crystal  space group  experiment  method  remark  result
full-Heusler Ru2VGe  -  -  DFT (PBE)  -  a 6.025 angstrom
Ba6Al4(B6O13)(B6O14)(BO3)2  #2  -  BLYP  -  a 7.170 angstrom; unit-cell edge length b 14.253 angstrom; lattice parameter c 15.006 angstrom; α 87.02 °; lattice angle β 88.86 °; γ 84.19 °
CsCdAuS2  #67  a = 6.583, b = 14.055, c = 6.037 Å (diffraction, on the paper's own axes)  LAK  -  a 6.843 angstrom; unit-cell edge length b 14.166 angstrom; lattice parameter c 6.212 angstrom
K2B4O7  #2  -  AM05  -  a 6.524 angstrom; unit-cell edge length b 9.742 angstrom; lattice parameter c 10.470 angstrom; α 89.21 °; lattice angle β 77.42 °; γ 78.93 °
YbAgGe  #189  a = 7.052, c = 4.139 Å (diffraction)  MS2  -  a 6.994 angstrom; lattice parameter c 4.226 angstrom
Bi2Fe4O9  Pbam  a = 7.94, b = 8.44, c = 6.01 Å (diffraction, on the paper's own axes)  r²SCAN+D4  -  a 7.964 angstrom; unit-cell edge length b 8.424 angstrom; lattice parameter c 5.990 angstrom
LaV2Al20  #227  a = 14.622 Å (diffraction)  rev-vdW-DF2  -  a 14.568 angstrom
FeSi2  Cmce  a = 9.877, b = 7.8, c = 7.832 Å (300 K, neutron powder diffraction, on the paper's own axes)  AM05  -  a 9.756 angstrom; unit-cell edge length b 7.702 angstrom; lattice parameter c 7.733 angstrom
chalcopyrite AgGaTe2  -  a = 6.301, c = 11.96 Å (chalcopyrite, 298 K)  LAK  -  a 6.537 angstrom; lattice parameter c 12.317 angstrom
Ce7Ni3  #186  -  vdW-DF-cx  it relaxed far from the starting structure  a 9.339 angstrom; lattice parameter c 5.882 angstrom
Li2PbGeS4  #121  a = 6.522, c = 7.76 Å (tetragonal, 173 K)  LAK  -  a 6.528 angstrom; lattice parameter c 8.245 angstrom
A15 Mo3Al  #223  a = 4.95 Å (A15)  BEEF-vdW  -  a 4.974 angstrom
RbTiO(PO4)  Pna21  a = 12.995, b = 6.518, c = 10.582 Å (diffraction, on the paper's own axes)  PBE0  -  a 12.985 angstrom; unit-cell edge length b 6.520 angstrom; lattice parameter c 10.547 angstrom
CrVO4-type InVO4  -  a = 5.765, b = 8.542, c = 6.592 Å (diffraction, on the paper's own axes)  r²SCAN0  -  a 5.699 angstrom; unit-cell edge length b 8.478 angstrom; lattice parameter c 6.604 angstrom
YNiGe3  #65  a = 4.054, b = 21.52, c = 4.062 Å (orthorhombic SmNiGe3-type, 300 K, Cmmm setting, powder x-ray diffraction with Si reference, on the paper's own axes)  hybrid DFT (HSE06)  -  a 4.054 angstrom; unit-cell edge length b 21.518 angstrom; lattice parameter c 4.074 angstrom
Be3Mn4Si3O12S  #218  a = 8.236 Å (diffraction)  r²SCAN+D4  -  a 8.235 angstrom
La2MgTiO6  #14  a = 5.564 Å (powder XRD, on the paper's own axes)  MS2  -  a 5.535 angstrom; unit-cell edge length b 5.566 angstrom; lattice parameter c 9.588 angstrom; lattice angle β 125.15 °
chalcopyrite CdGeP2  -  a = 5.741, c = 10.775 Å (chalcopyrite, 298 K)  BEEF-vdW  -  a 5.839 angstrom; lattice parameter c 10.987 angstrom
GaSb  -  a = 6.1 Å (cubic)  r²SCAN+D3  -  a 6.100 angstrom
Zr2SnC MAX phase  -  a = 3.358, c = 14.57 Å (211 MAX phase)  r²SCANh  -  a 3.359 angstrom; lattice parameter c 14.701 angstrom
La2O2(SO4)  #15  a = 14.362, b = 4.288, c = 8.391 Å (single crystal, single-crystal diffraction, on the paper's own axes)  AM05  -  a 14.352 angstrom; unit-cell edge length b 4.270 angstrom; lattice parameter c 8.353 angstrom; lattice angle β 107.07 °
Bi2CdS4  C2/m  a = 13.12, b = 3.986, c = 14.623 Å (single crystal, 296.2 K, single-crystal X-ray diffraction, on the paper's own axes)  r²SCAN-L  -  a 13.170 angstrom; unit-cell edge length b 3.997 angstrom; lattice parameter c 14.900 angstrom; lattice angle β 115.87 °
Ga4SnS7  #7  a = 7.269, b = 6.361, c = 12.408 Å (293 K, X-ray diffraction, on the paper's own axes)  r²SCANh  -  a 7.304 angstrom; unit-cell edge length b 6.411 angstrom; lattice parameter c 12.497 angstrom; lattice angle β 106.35 °
rock-salt ThN  Fm-3m  a = 5.144 Å (diffraction)  rev-vdW-DF2  -  a 5.157 angstrom
AlTi4N3 MAX phase  -  a = 2.98, c = 23.37 Å (MAX phase)  revPBE+D3  -  a 2.943 angstrom; lattice parameter c 23.076 angstrom
Ta5Ge3  #140  a = 6.599, c = 12.01 Å (α)  vdW-DF-cx  -  a 6.607 angstrom; lattice parameter c 11.973 angstrom
CsLiSO4  Pnma  a = 8.82, b = 5.456, c = 9.456 Å (diffraction, on the paper's own axes)  HSEsol  -  a 8.629 angstrom; unit-cell edge length b 5.413 angstrom; lattice parameter c 9.498 angstrom
Tl2SnS3  #12  -  DFT (r2SCAN)  -  a 23.488 angstrom; unit-cell edge length b 3.871 angstrom; lattice parameter c 7.457 angstrom; lattice angle β 91.12 °
1T-PtS2  -  a = 3.55 Å (CdI2 type)  revTPSS  it relaxed far from the starting structure  a 3.535 angstrom; lattice parameter c 6.997 angstrom
LaVI5O16  P21/c  -  B3LYP  -  a 7.728 angstrom; unit-cell edge length b 18.422 angstrom; lattice parameter c 12.898 angstrom; lattice angle β 124.22 °
alpha-Co2Si  -  a = 4.906, b = 3.729, c = 7.09 Å (powder, Guinier X-ray diffraction, on the paper's own axes)  OFR2  -  a 4.827 angstrom; unit-cell edge length b 3.683 angstrom; lattice parameter c 6.959 angstrom
HfMo2  #227  a = 7.555 Å (η, MgCu2 type)  vdW-DF3-opt2  -  a 7.523 angstrom